Simulation summary

We ran GGA-PBE on Cu3Ga2AlO6 [C2/m] and found that its electron band mass is 0.51 m₀.

In experiments on Mg2SnO4 (Fd-3m), the longitudinal speed of sound is 6.83 km/s (spinel, polycrystal) and the transverse speed of sound is 3.91 km/s (spinel, polycrystal). We ran PET-OMat-S (machine-learned potential) on normal spinel magnesium orthostannate and found that its arithmetic mean of the Voigt and Reuss shear moduli is 80.50 GPa, its Hill-averaged Young's modulus is 203.4 GPa, its relative total energy (Imma phase taken as zero) is 26.57 meV/atom, its polycrystalline Poisson's ratio ν (Hill average) is 0.264, its longitudinal wave velocity of the polycrystalline aggregate is 7.295 km s⁻¹ and its polycrystalline transverse sound velocity is 4.133 km s⁻¹.

When SbInS$_2$Te [No. 44] is calculated with GGA-PBE, the V/N is 34.5 Å³ per atom.

When D022 titanium trialuminide (+1.5% isotropic strain within the (001) plane) is calculated with GGA-PBEsol, the out-of-plane strain ε$_⊥$ for the (001) orientation is -0.631 %.

We ran GGA-PBEsol on Li$_2$MgPb [No. 194] (-2.4% isotropic strain within the (10$\bar{1}$0) plane) and found that its lattice constant c is 8.435 Å, its mass density is 4.789 g/cm³, its average nearest-neighbor distance is 2.791 Å, its distance from lead to the closest atom in its first coordination shell is 2.779 Å, its distance from lead to the furthest atom in its first coordination sphere is 3.221 Å and its out-of-plane strain ε$_⊥$ for the (10$\bar{1}$0) orientation is 1.042 %.

We ran GFN1-xTB (tight binding) on Ga3In2P5 [R3m] and found that its lowest zone-centre optic mode frequency (negative when imaginary) is 39.57 cm-1.

When Hf$_3$Ge$_3$N$_8$ [No. 146] is calculated with PET-OMat-S (machine-learned potential) (remark: doubtful: the cell is unstable against strain in DFT), the arithmetic mean of the Voigt and Reuss shear moduli is 27.73 GPa, the Hill-averaged Young's modulus is 78.30 GPa, the second-order elastic constant C$_{11}$ is 178.5 GPa, the second-order elastic constant C$_{12}$ is 104.4 GPa, the second-order elastic constant C$_{13}$ is 143.8 GPa and the second-order elastic constant C$_{33}$ is 255.0 GPa.

Experiment gives WS2 (single layer, P63/mmc) a hole mass of 0.39 m_e (monolayer, film, 300 K, parabolic fit of ARPES bands). When tungsten disulphide [No. 194] (-0.75% axial strain in the [1$\bar{1}$00] direction) is calculated with GFN1-xTB (tight binding), the hole effective mass m$_h$* harmonically averaged over directions is 0.650 m₀, the E$_{strain}$ is 0.605 meV/atom and the uniaxial stress (+ tensile, − compressive) is -1.512 GPa.

Experiment gives PdAs2 (pyrite, Pa-3) a density of 7.93 g/cm³ (single crystal, calculated from the measured unit cell). We ran DFT-LDA on PdAs2 [C2/c] and found that its mass density is 7.504 g/cm³, its average nearest-neighbor distance is 2.410 Å, its lattice parameter a is 6.936 Å, its b is 6.170 Å, its lattice constant c is 6.167 Å and its interaxial angle β in the conventional cell is 120.7 °.

We ran SevenNet-0 (machine-learned potential) on GeSnO$_3$ [No. 38] (remark: without LO-TO splitting) and found that its highest phonon wavenumber at q = 0 (without LO–TO splitting) is 657 cm-1.

When Ba$_3$HfSn$_2$O$_9$ [No. 65] is calculated with MACE-MPA-0 (machine-learned potential) (remark: without LO-TO splitting), the highest phonon wavenumber at q = 0 (without LO–TO splitting) is 690 cm-1.

When unstrained NiSi2 (Fm-3m) is measured, the volume is 13.17 Å³/atom (diffraction). We ran DFT-LDA on NiSi2 [Fm-3m] (-1% uniaxial strain along [111]) and found that its V/N is 12.8 Å³ per atom.

As measured, Fe3Si (DO3 ordered, Fm-3m) has an ordered moment of 1.35 μB (for Fe, polarized neutron diffraction). When triiron silicide [No. 223] is calculated with GGA-PBE, the DOS within ~0.2 eV of E$_F$ is 0.793 states/eV per atom, the electron spin polarization in an energy window around E$_F$ is -4.54 % and the largest local spin magnetic moment μ$_{spin}$ is 2.091 μ_B.

When unstrained HfSe2 (P-3m1) is measured, the electronic permittivity is 7.25 (in the basal plane, FTIR micro-reflectance). We ran PBE+D3(BJ) on CdI2-type hafnium diselenide (+1.6% axial strain in the [11$\bar{2}$0] direction) (remark: doubtful) and found that its relative permittivity ε$_r$ (electronic contribution, averaged over directions) is 12.32.

In experiments on CoPt (P4/mmm), the ordered moment is 1.7 μB (for Co, on a powder). We ran LAK on Bh CoPt [No. 187] (in the unit cell of CoAg) and found that its DOS within ~0.2 eV of E$_F$ is 0.952 states/eV per atom, its mean carrier speed at the Fermi energy is 4.102 10⁵ m/s, its electron spin polarization in an energy window around E$_F$ is -65.63 % and its largest local spin magnetic moment μ$_{spin}$ is 2.186 μ_B.

We ran PBE+D3(BJ) on BiSbTe$_3$ [No. 8] and found that its lattice parameter a is 15.38 Å, its b is 4.277 Å, its lattice constant c is 9.637 Å, its mass density is 7.495 g/cm³, its average nearest-neighbor distance is 2.944 Å and its interaxial angle β in the conventional cell is 94.21 °.

We ran PBEsol0 on TiSiO4 [F-43m] and found that its calculated E$_g$^dir is 6.777 eV.

We ran vdW-DF-cx on NiSnSe [P213] and found that its calculated band gap is 0.00 eV.

When Ba$_2$TiSnO$_6$ [No. 225] (P = 6 GPa) is calculated with GW (G0W0@PBE), the calculated E$_g$^dir is 4.954 eV.

Experimentally, Si0.75Ge0.25 (diamond-type random alloy, Fd-3m) has a highest zone-centre phonon of 502 cm⁻¹ (film, 300 K, Raman scattering). We ran SevenNet-0 (machine-learned potential) on GeSi$_3$ [No. 160] (remark: without LO-TO splitting) and found that its highest phonon wavenumber at q = 0 (without LO–TO splitting) is 394 cm-1.

When tetragonal tungstic oxide [No. 129] (-3% (110) biaxial strain, out-of-plane dimension fixed) is calculated with GGA-PBE (remark: doubtful), the distance from tungsten to the closest atom in its first coordination shell is 1.752 Å.

When Ca2AuAg [Fm-3m] is calculated with GGA-PBE, the DOS within ~0.2 eV of E$_F$ is 0.645 states/eV per atom and the mean carrier speed at the Fermi energy is 6.662 10⁵ m/s.

We ran MACE-MPA-0 (machine-learned potential) on B2 RuAl [Pm-3m] (remark: without LO-TO splitting) and found that its highest phonon wavenumber at q = 0 (without LO–TO splitting) is 287 cm-1.

We ran GGA-PBE on Zr$_4$MnAs [No. 124] and found that its V/N is 19.8 Å³ per atom.